DFT results

[r2SCAN meta-GGA] Y3CuAl3 (C2/m, no. 12): cell volume per atom = 23 Å³ per atom
[r2SCAN+rVV10] CoTiTe2 (Cmce): cell volume per atom = 23 Å³ per atom
[r2SCAN meta-GGA] LiGd2RuO6 (P2_1/c, no. 14): cell volume per atom = 12 Å³ per atom
[r2SCAN meta-GGA] NiS (nickel(II) sulfide) (P6_3/m, no. 176): cell volume per atom = 18 Å³ per atom; vs measured: NiS (R3m): volume 13.96 Å³/atom (diffraction)
[r2SCAN+rVV10] Sr2MnSnSe5 (Cmc21): cell volume per atom = 27 Å³ per atom
[r2SCAN meta-GGA] Pd5Pt4Zn (Pmmm, no. 47): cell volume per atom = 15 Å³ per atom
[r2SCAN meta-GGA] TiNb2As (I-4, no. 82): cell volume per atom = 17 Å³ per atom
[r2SCAN+U] Li3FeP8O24 (C2, no. 5): cell volume per atom = 12 Å³ per atom
[r2SCAN+rVV10] Sr3PdSn3Bi2 (P-62m, no. 189): cell volume per atom = 30 Å³ per atom
[r2SCAN+U] Li3VSiO4(CO3) (P2_1/m, no. 11): cell volume per atom = 10 Å³ per atom
[r2SCAN meta-GGA] NiPt6Cu (C2/m, no. 12): cell volume per atom = 14 Å³ per atom
[r2SCAN+rVV10] C14H18N4Se2 (P-1, no. 2): cell volume per atom = 9 Å³ per atom
[r2SCAN+rVV10] Y6VBi2 (P-62m, no. 189): cell volume per atom = 29 Å³ per atom
[r2SCAN meta-GGA] Ba3Mg7Sn4 (C2/m, no. 12): cell volume per atom = 29 Å³ per atom
[r2SCAN meta-GGA] La3CoIn (P1, no. 1): cell volume per atom = 29 Å³ per atom
[r2SCAN meta-GGA] YZr2F11 (Ibam, no. 72): cell volume per atom = 15 Å³ per atom
[r2SCAN+rVV10] Ba2AgAuAs2 (P-6m2, no. 187): cell volume per atom = 27 Å³ per atom
[r2SCAN meta-GGA] Ti2NbGa (P4/mmm, no. 123): cell volume per atom = 16 Å³ per atom
[r2SCAN meta-GGA] TiVMoZn (P4mm, no. 99): cell volume per atom = 15 Å³ per atom
[r2SCAN meta-GGA] Ca2In9Ga (P4/mmm, no. 123): cell volume per atom = 25 Å³ per atom
[r2SCAN meta-GGA] K2Y2NpO6 (C2/m, no. 12): cell volume per atom = 18 Å³ per atom
[r2SCAN+rVV10] KCuPaSe4 (P2_1/m, no. 11): cell volume per atom = 25 Å³ per atom
[r2SCAN+rVV10] RbBiZnS3 (P2_1/m, no. 11): cell volume per atom = 28 Å³ per atom
[r2SCAN+U] NaTiVCl6 (C2/c): cell volume per atom = 24 Å³ per atom